DFT results

Formula	Symmetry	Case	Functional	Remark	Calculated direct gap E$_{g}$,dir [eV]	observed
Yb$_{2}$SO	P4/mmm, tetragonal	+1% biaxial strain in the (001) plane	PBE	4f levels left out	2.166	-
ScAl3O6	R3	-	PBE	-	5.205	-
InGa$_{3}$O$_{6}$	Cm, monoclinic	-	PBE+D3(BJ)	-	1.589	In0.5Ga1.5O3 (alloy, monoclinic beta-Ga2O3 type (dominant), C2/m): band gap = 4.55 eV (film)
NaLiB$_{2}$F$_{8}$	Amm2, orthorhombic	+1% biaxial strain in the (010) plane	HSE06@PBE	-	10.62	-
LiAlO$_{2}$ (lithium aluminium oxide)	P3m1, trigonal	-	GW (G0W0@PBEsol)	-	4.338	-
ZrS$_{2}$ (zirconium disulphide)	Pca2$_{1}$, orthorhombic	-	PBEsol	-	1.119	-
rhombohedral BaTiO3	R3m	+1.5% biaxial strain in the (0001) plane	PBE	-	3.158	unstrained BaTiO3 (tetragonal, P4mm): smallest direct gap = 3.13 eV (single crystal, 298 K, from k^2 extrapolation, optical absorption edge)
wurtzite AlSb	P63mc	-	PBE+D3(BJ)	-	1.019	AlSb (F-43m): smallest direct gap = 2.15 eV
SiGe	Pm, monoclinic	-2% uniaxial strain along [001]	r²SCAN	-	0.545	-
Al$_{5}$InP$_{4}$As$_{2}$	Cm, monoclinic	-	LDA	-	1.726	-
Sn3GeO8	Pmmm	-1% biaxial strain in the (001) plane	HSE06@PBE	-	2.776	-
Ag$_{4}$ClI$_{3}$	Cm, monoclinic	at 0.5 GPa	HSE06@PBE	-	2.261	-
β-tin difluoride	-	-	HSE06@PBE	-	4.872	-
LaYO$_{3}$ (lanthanum yttriate)	P3m1, trigonal	-	r²SCAN+rVV10	-	4.845	-
ZnSnO$_{2}$	P4mm, tetragonal	-	PBEsol+D3(BJ)	-	1.738	-
MgZn$_{3}$O$_{4}$	Pm, monoclinic	at 4 GPa	HSE06@PBE	-	3.089	Mg0.25Zn0.75O (alloy, wurtzite, P63mc): band gap = 3.8 eV (film, 300 K, optical absorption)
LiNiO6Cl	P312	-	HSE06	-	2.947	-
Ga$_{6}$AsSb$_{5}$	Cm, monoclinic	-	HSE06	-	0.261	-
AlBN$_{2}$	P$\bar{6}$m2, hexagonal	-	HSE06@PBE	-	3.821	-
Sr$_{2}$Hf$_{2}$O$_{5}$Te	I422, tetragonal	-	HSE06@PBE	-	2.933	-
FeSi-type ruthenium monosilicide	-	-	HSE06@PBE	doubtful: the step to a band edge, which was taken from another method's bands, may not hold here	0.579	band gap = 0.31 eV (activated resistivity)
MgCdZn4O6	P3m1	+0.5% uniaxial strain along [1-100]	HSE06@PBE	-	1.795	-
K$_{3}$Li$_{3}$PAs	R3m, rhombohedral	+0.8% biaxial strain in the (0001) plane	PBE	-	1.240	-
AgNO3	R-3c	-	HSEsol	-	3.453	-